Sc6WO12 in R-3; r²SCAN; density ρ 4.938 g/cm³; average nearest-neighbor distance 2.000 Å; a-axis length 9.269 Å; unit-cell parameter c 8.753 Å; average nearest-neighbor distance at the 6-coordinate Sc site 2.134 Å; vs measured: a = 9.326, c = 8.826 Å (diffraction)
ScAgSe2 in P3m1; GGA-PBEsol (remark: without LO-TO splitting); highest Γ-point phonon frequency 258 1/cm